First-principles data

* 4H-CSi, -3.6% biaxial strain in the (0001) plane: DFT (PBEsol) lowest zone-center optical phonon frequency (negative if imaginary) 186.4 cm⁻¹, relative permittivity εr (electronic contribution, averaged over directions) 7.126, n∞ (orientational average) 2.670, refractive index difference ne − no 0.112; vs experimental value: CSi (4-layer polytype, P63mc): size of the birefringence = 0.0543 (doped, at 584 nm, interference fringes in a prism); unstrained CSi (4-layer polytype, P63mc): electronic permittivity = 6.78 (along c, fit to measured refractive indices); unstrained CSi (4H, P63mc): refractive index = 2.698 (at 498 nm)
* wurtzite ZnTe in P63mc: DFT (PBE) lowest zone-center optical phonon frequency (negative if imaginary) 43.10 cm⁻¹
* S₄SnTi in P3̄m1: PBE+D3(BJ) lowest zone-center optical phonon frequency (negative if imaginary) 32.11 cm⁻¹
* O₆Pb₂SbSc in Fm3̄m: DFT (PBE) lowest zone-center optical phonon frequency (negative if imaginary) -142.9 cm⁻¹
* AlCu₂Se₂ in I4/mmm, on the lattice of Cu2TlSe2: DFT (PBEsol) lowest zone-center optical phonon frequency (negative if imaginary) -90.96 cm⁻¹
* Ge5Si3 in P3m1, -2.4% uniaxial strain along [11-20]: Tersoff (force field) lowest zone-center optical phonon frequency (negative if imaginary) 78.80 cm⁻¹
* Pd3Cu3Sb2 in Pmm2: PET-OMat-S (machine-learned potential) lowest zone-center optical phonon frequency (negative if imaginary) 53.81 cm⁻¹
* Tl3B2Ta2NbO12 in Amm2: SevenNet-l3i5 (machine-learned potential) lowest zone-center optical phonon frequency (negative if imaginary) -133.9 cm⁻¹
* HfRu2N3 in P-3m1: SevenNet-0 (machine-learned potential) (remark: doubtful: it relaxed to a cell whose proportions differ from the given one's by over 8%) lowest zone-center optical phonon frequency (negative if imaginary) -92.10 cm⁻¹
* CuPt-ordered In₀.₅Ga₀.₅P, -1% biaxial strain in the (0001) plane: PET-OMAD-S (machine-learned potential) lowest zone-center optical phonon frequency (negative if imaginary) 55.36 cm⁻¹
* Ti4AlN3 in P63/mmc, -1% biaxial strain in the (0001) plane: DFT (PBEsol) lowest zone-center optical phonon frequency (negative if imaginary) 69.49 cm⁻¹
* AlGaIn₂S₆ in P6̄m2: DFT (PBEsol) lowest zone-center optical phonon frequency (negative if imaginary) -120.2 cm⁻¹
* Ga₄SSeTe₂ in P3m1: DFT-LDA lowest zone-center optical phonon frequency (negative if imaginary) 23.61 cm⁻¹
* In₃KP₄Sr in P4̄3m: DFT (PBEsol) lowest zone-center optical phonon frequency (negative if imaginary) 61.52 cm⁻¹
* ordered W₀.₅Mo₀.₅S₂ in P6̄m2, at 1.5 GPa: PBE+D3(BJ) lowest zone-center optical phonon frequency (negative if imaginary) 38.47 cm⁻¹
* In₂N₄ScY in R3̄m: MACE-MPA-0 (machine-learned potential) lowest zone-center optical phonon frequency (negative if imaginary) 67.41 cm⁻¹
* ordered Si₀.₅Ge₀.₅ in R3̄m, +1% uniaxial strain along [11-20]: GFN1-xTB (tight binding) lowest zone-center optical phonon frequency (negative if imaginary) 69.41 cm⁻¹
* O₈Si₂SnTi in P4̄m2: DFT-LDA lowest zone-center optical phonon frequency (negative if imaginary) -118.8 cm⁻¹
* Al₂CoTi in R3m: PET-OMat-S (machine-learned potential) lowest zone-center optical phonon frequency (negative if imaginary) 70.19 cm⁻¹
* ordered Sc₀.₂₅In₀.₇₅N in Pm3̄m, +1.2% uniaxial strain along [111]: DFT (PBE) lowest zone-center optical phonon frequency (negative if imaginary) 113.8 cm⁻¹
* Cd6S2Se3Te in P3m1: Stillinger-Weber (force field) lowest zone-center optical phonon frequency (negative if imaginary) 34.01 cm⁻¹
* CuPt-ordered In₀.₅Ga₀.₅Sb, +0.75% biaxial strain in the (0001) plane: DFT (PBEsol) lowest zone-center optical phonon frequency (negative if imaginary) 35.46 cm⁻¹
* ordered In₀.₄Al₀.₆P in Imm2: PET-OMAD-S+D3(BJ) (machine-learned potential) lowest zone-center optical phonon frequency (negative if imaginary) 55.15 cm⁻¹
* Ba₂LiO₄Sc in P4/mmm: SevenNet-0 (machine-learned potential) lowest zone-center optical phonon frequency (negative if imaginary) 65.73 cm⁻¹
* Cr₃HfN₄ in Cmmm: MACE-MPA-0 (machine-learned potential) lowest zone-center optical phonon frequency (negative if imaginary) 79.13 cm⁻¹
* WMoSe4 in P-6m2, -2.25% uniaxial strain along [0001]: GFN1-xTB (tight binding) lowest zone-center optical phonon frequency (negative if imaginary) 25.01 cm⁻¹
* rock-salt HLi, +3% uniaxial strain along [110]: DFT-LDA lowest zone-center optical phonon frequency (negative if imaginary) 599.7 cm⁻¹
* Pb3ZrSn2O9 in Cmmm: SevenNet-0 (machine-learned potential) lowest zone-center optical phonon frequency (negative if imaginary) -137.6 cm⁻¹
* KF in Fm-3m, +2% uniaxial strain along [001], other dimensions held: r2SCAN+D3(BJ)-ATM lowest zone-center optical phonon frequency (negative if imaginary) 169.0 cm⁻¹, relative permittivity εr (electronic contribution, averaged over directions) 1.931, n∞ (orientational average) 1.390, refractive index difference ne − no 0.000; vs experimental value: unstrained KF (B1, Fm-3m): refractive index = 1.361 (at 578 nm); unstrained KF (Fm-3m): electronic permittivity = 1.85
* BiCl₂F₂Na in P4mm: SevenNet-l3i5 (machine-learned potential) lowest zone-center optical phonon frequency (negative if imaginary) -30.90 cm⁻¹
* CdMg₂O₄Zn in P4/mmm, +3% biaxial strain in the (001) plane: DFT (PBEsol) lowest zone-center optical phonon frequency (negative if imaginary) -37.76 cm⁻¹
* CrMnSe2 in P4/mmm: SevenNet-l3i5 (machine-learned potential) lowest zone-center optical phonon frequency (negative if imaginary) 62.58 cm⁻¹